Calculated properties

formula; space group; system; method; remark; V/N [Å3/atom]; experimental value
MoTi; Pm-3m; -; SevenNet-l3i5 (machine-learned potential); -; 15.9; -
ordered ZnS₀.₇₅Te₀.₂₅; Cm; at 8 GPa; PBE+D3(BJ); -; 19.6; -
ordered NaReAs₀.₅P₀.₅; P4mm; -; DFT-PBE; -; 18.9; -
L12 FeNi₃; -; -; DFT (r2SCAN); -; 10.9; volume 11.14 Å³/atom (diffraction)
MoTa₅C₆; C2/m; at 10 GPa; DFT-PBEsol; -; 10.5; -
Ru₂WTi; P4/mmm; -; DFT (r2SCAN); -; 14.6; -
LaB₁₂Pb; P4/mmm; +2% biaxial strain in the (001) plane; DFT (LDA); -; 10.4; -
AlMg₁₄Sb; P-6m2; -; BLYP; -; 23.2; -
Ge₇Se₆Te; C2/m; at 4.5 GPa; DFT (r2SCAN); -; 21.3; -
Pb₃GeTe₄; P4/mmm; -; DFT (LDA); -; 30.6; -
K2SnGeCl6; P4/mmm; at 8 GPa; PET-OMAD-S (machine-learned potential); -; 24.8; -
Ru₂Ni; Immm; -; PET-OMat-S (machine-learned potential); -; 12.8; -
ZrTaCN; P4/mmm; -0.8% uniaxial strain along [001]; SevenNet-l3i5 (machine-learned potential); -; 11.7; -
Al₅CuPt₂; Pm; +3% biaxial strain in the (010) plane; PET-OMAD-S (machine-learned potential); -; 15.0; -
cubic PbZrO3; Pm-3m; -; PW91; -; 14.6; PbZrO3 (Pbam): volume 14.25 Å³/atom (300 K, diffraction)
CdZnS2; P3m1; -; DFT-PBEsol; -; 22.0; -
Ga3Al2P5; R3m; -; DFT-PBEsol; -; 20.3; -
ordered In₀.₅Ga₀.₅P₀.₅Sb₀.₅; Pmm2; -; PET-MAD-S 1.6 (machine-learned potential); -; 27.1; -
Ga₂CdAs₂; Cmmm; at 6 GPa; PBE+D3(BJ); -; 18.8; -
C15 V₂Zr; Fd-3m; +2.4% biaxial strain in the (001) plane; MACE-MPA-0 (machine-learned potential); -; 16.8; unstrained V2Zr (Fd-3m): volume 17.15 Å³/atom (diffraction)
MgNaBO₃; C2/c; -; DFT-PBEsol; -; 10.0; volume 10.02 Å³/atom (295 K, diffraction)
Ag5CuSn2; Pmm2; -; DFT-PBE; -; 18.7; -
CsKH6SnO6; R3; -; DFT-PBE; -; 12.3; -
InGa5AlSb7; R3m; -; DFT-PBE; -; 30.9; -
ordered Sn₀.₅Si₀.₅O₂; Cmmm; -; PBEsol+D3(BJ); -; 10.0; -
W2Mo2BP; P21; +1.5% uniaxial strain along [100]; DFT (r2SCAN); -; 14.1; -
rhombohedral lanthanum iron oxide; R-3c; spins alternating (0001) planes; optB86b-vdW; -; 12.0; LaFeO3 (Pnma): volume 12.10 Å³/atom (50 K, diffraction)
Ni₂P (dinickel phosphide); Fm-3m; -; DFT-PBE; -; 12.1; Ni2P (P-62m): volume 11.17 Å³/atom (diffraction)
Co₂LaGeSi; I4mm; -; MACE-MPA-0 (machine-learned potential); -; 16.6; -
half-Heusler BiNiLu; -; -; DFT-PBEsol; -; 20.9; -
RuFe₇; P-6m2; at 4 GPa; optB88-vdW; doubtful; 10.6; -
In2Ga3BSb6; P3m1; -; DFT (LDA); -; 28.0; -